First-principles data

In experiments on unstrained As2Te3 (R-3m), the highest zone-centre phonon is 198.3 cm⁻¹ (powder, 295 K, Raman scattering). Calculations on β-arsenic(III) telluride (space group R3̄m) ((0001) plane strained biaxially by +1.6%, remaining dimensions unchanged) with PET-OMAD-S+D3(BJ) (machine-learned potential) (remark: without LO-TO splitting) yield a top optical phonon of 189 cm⁻¹.

With PBEsol+SOC, we obtain for iridium monoboride (space group P6̄m2) a density of states within about 0.2 eV of the Fermi level of 0.390 states/eV per atom and a mean Fermi velocity of 4.074 10⁵ m/s.

In the lab, unstrained GeO2 (P42/mnm) shows a volume of 9.23 Å³/atom (diffraction). With optB88-vdW, we obtain for tetragonal germanium oxide ((110)-plane biaxial strain: -1.5%) a volume of 10 Å³ per atom.

With DSH, we obtain for Sr₃BaSbBr₅ (space group Imm2) a theoretical band gap of 3.0 eV.

Calculations on diphosphorus triselenide (space group P3̄m1) with rev-vdW-DF2 yield an energy of formation of 0.0 eV per atom.

Calculations on Cu₃Ru₂ (space group I4/mmm) with rev-vdW-DF2 yield a density of states within about 0.2 eV of the Fermi level of 1.101 states/eV per atom.

Calculations on 4H-Ag (space group P63/mmc) (-2.4% uniaxial strain along [11-20]) with HISS (remark: doubtful) yield an energy relative to the unstrained cell of 2.321 meV/atom.

Calculations on Hf4Nb4Ni3Pd (space group I4mm) with WC yield a density of states within about 0.4 eV of the Fermi level of 0.815 states/eV per atom.

Calculations on Ge₃Sn (space group R3m) with DFT-PBEsol yield an elastic constant C33 of 121.1 GPa, an elastic constant C44 of 32.78 GPa, a Poisson's ratio (Hill average) of 0.245, a Vickers hardness (empirical estimate) of 5.401 GPa, a longitudinal speed of sound in a polycrystal of 4.416 km/s and a transverse speed of sound in a polycrystal of 2.566 km/s.

Calculations on Zr₂CaSrO₆ (space group Imm2) (cell parameters taken from SrCaTi₂O₆) with MACE-MPA-0 (machine-learned potential) yield a lowest optical phonon at the zone centre (negative if imaginary) of -111.2 cm⁻¹.

With PET-OMAD-S (machine-learned potential), we obtain for ZnCd₃SeTe₃ (space group Pmm2) (remark: without LO-TO splitting) a top optical phonon of 184 cm⁻¹.

Calculations on PbZr₃Ba₄O₁₂ (space group Im3̄m) (under uniaxial strain of -1.6% in the [111] direction) with DFT-PBEsol yield a volume of 15 Å³ per atom.